DFT results

Q: What does vdW-DF give for Ba₅Ta₂Nb₂O₁₅ (barium tantalum niobium oxide) (P3̄m1) (remark: doubtful: it includes the strain energy of another functional's geometry)?
A: The formation enthalpy is -3.24 eV/atom.

Task: estimate the PET-OMAD-S+D3(BJ) (machine-learned potential) result for a sheet of MoSeTe (P63mc) (1 layer).
Answer: cleavage energy 1.01 J/m²

Task: estimate the optB88-vdW result for A15 Nb₃Ga.
Answer: density of states N(E) averaged over approximately E_F ± 0.4 eV 1.272 states/eV per atom

Q: What does DFT-PBE give for the (101) surface of Ni2B (I4/mcm) (6.5 Å film)?
A: The density of states N(E) averaged over approximately E_F ± 0.2 eV is 0.669 states/eV per atom.

Task: estimate the MACE-MPA-0 (machine-learned potential) result for Ge2As2O (Cmc21).
Answer: Debye characteristic temperature from elastic data 248.1 K

Task: estimate the PBE+D3(BJ) result for a sheet of BiSbSeTe2 (R3m) (1 layer).
Answer: avg. NN distance r_NN 3.005 Å, separation of the outermost nuclei along the surface normal 7.176 Å and lattice parameter a 4.209 Å

Q: What does PET-OMAD-S (machine-learned potential) give for Ga2Al3As2Sb3 (Cm) (remark: without LO-TO splitting)?
A: The ω_max(Γ) is 334 cm⁻¹.

Q: What does DFT-PBE give for Ge₃SnSi₂N₈ (Pm)?
A: The average volume per atom is 12.7 Å^3/atom.

Task: estimate the r2SCAN+D3(BJ) result for a Mg_Cd center in intermetallic Ag₅CdSn₂ (Pmm2) (sublattice concentration 1/4).
Answer: density of states N(E) averaged over approximately E_F ± 0.4 eV 0.245 states/eV per atom

Task: estimate the PBE+D3(BJ) result for a nanosheet of portlandite CaH₂O₂ (layer count 3).
Answer: cleavage energy 0.51 J/m²

Task: estimate the WC result for Au₂InSb (gold indium antimonide) (P2₁/m) (remark: doubtful).
Answer: density of states N(E) averaged over approximately E_F ± 0.2 eV 0.397 states/eV per atom

Task: estimate the DFT-PBEsol result for Sc6GaAlC2 (P4/mmm) (remark: doubtful: the average over energy may be far from the value at the Fermi level itself, and can even change the other way).
Answer: density of states N(E) averaged over approximately E_F ± 0.4 eV 0.345 states/eV per atom

Task: estimate the PW91 result for Cd substituting for Ga in InGaPSb (R3m) (25% Cd).
Answer: density of states N(E) averaged over approximately E_F ± 0.4 eV 0.164 states/eV per atom

Task: estimate the DFT-PBE result for Ta6CN2 (P-31m).
Answer: density of states N(E) averaged over approximately E_F ± 0.4 eV 0.329 states/eV per atom

Q: What does DFT-PBE give for Na₃AgLi₄Se₄ (sodium silver lithium selenide) (P4̄3m)?
A: The average volume per atom is 22.1 Å^3/atom.

Q: What does PBE+D3(BJ) give for monoclinic Ga2S3 (Cc)?
A: The G_VRH is 26.14 GPa, the E_VRH is 64.65 GPa, the Poisson's ratio (Voigt–Reuss–Hill average) is 0.236, the isotropic aggregate V_P is 4.539 km/s, the v_t (polycrystal) is 2.667 km/s and the Debye characteristic temperature from elastic data is 317.6 K.

Q: What does DFT-r2SCAN give for the (10-10) surface of NbReSi (P-62m) (6.0 Å film)?
A: The vacuum work function is 4.48 eV.

Task: estimate the DFT-r2SCAN result for layered Li₂MnO₃.
Answer: lattice parameter a 4.908 Å, b lattice parameter 8.486 Å and c-axis length 4.997 Å
Measurements on it find a = 4.926, b = 8.512, c = 5.022 Å (monoclinic layered, powder XRD, on the paper's own axes).

Task: estimate the DFT-r2SCAN result for an As_Te center (site 3 of 5) in Ge₂InSbTe₅ (P3m1) (sublattice concentration 1/20) (remark: doubtful: it includes the strain energy of another functional's geometry).
Answer: substitutional energy 0.40 eV

Q: What does DFT-HSE06 give for the (110) face of MgZnO₂ (magnesium zinc oxide) (P4/mmm) (8.5 Å thick film)?
A: The calculated bandgap is 2.87 eV.
In experiments on MgZnO2 (alloy, P63mc), the band gap is 4.5 eV (film).

Task: estimate the DFT-PBEsol result for a P_Se center (site 1 of 2) in Zn₆Se₃TeS₂ (P2) (sublattice concentration 1/6).
Answer: calculated largest energy gap near the Fermi level 0.343 eV and calculated HOMO-LUMO gap 0.000 eV

Task: estimate the DFT-r2SCAN result for CdHgSe2 (Pmn21).
Answer: calculated HOMO-LUMO gap 0.107 eV

Q: What does DFT-PBE give for the (110) surface of zinc-blende GaAs (F-43m) (10.2 Å film)?
A: The ionization potential (IP) is 4.94 eV.
In experiments on it, the ionisation energy is 5.4 eV (single crystal, (110) face, cleaved surface, photoelectric yield spectra).

Task: estimate the rev-vdW-DF2 result for GeSi₂N₄ (010) (P2₁/m) (7.4 Å thick film).
Answer: calculated bandgap 1.04 eV

Task: estimate the DFT-PBE result for an As_Si center in C54 TiSi₂ (+2.4% biaxial strain in the (001) plane, 1/24 doping).
Answer: density of states N(E) averaged over approximately E_F ± 0.4 eV 0.350 states/eV per atom

Q: What does DFT-r2SCAN give for a Pb_Al center in NbWAlC (niobium tungsten aluminum carbide) (P6₃mc) (sublattice concentration 1/8)?
A: The substitutional energy is 2.09 eV.

Q: What does DFT (LDA) give for the (100) face of WCrSi₄ (tungsten chromium silicide) (Cmmm) (8.9 Å thick film) (remark: doubtful)?
A: The avg. NN distance r_NN is 2.461 Å, the film thickness measured between the outermost atomic centers is 6.793 Å and the shortest nearest-neighbor distance is 2.399 Å.

Q: What does DFT (LDA) give for Pt (R3̄m) (+2.4% biaxial strain in the (111) plane)?
A: The lattice parameter a is 2.825 Å and the c-axis length is 6.574 Å.

Task: estimate the DFT-PBEsol result for an O_P center in NbAsP (C2/m) (sublattice concentration 1/12).
Answer: substitutional energy -0.41 eV

Task: estimate the DFT (LDA) result for YInTeSe (112̄0) (R3m) (8.4 Å thick film) (remark: doubtful: it includes the strain energy of another functional's geometry).
Answer: surface formation energy 0.66 J/m²

Task: estimate the DFT-PBEsol result for the (100) face of NbO₂ (niobium oxide) (C2/m) (12.2 Å thick film).
Answer: density of states N(E) averaged over approximately E_F ± 0.2 eV 0.407 states/eV per atom

Task: estimate the DFT-PBE result for MgGe₂O₅ (Cmcm).
Answer: bulk modulus B_0 159 GPa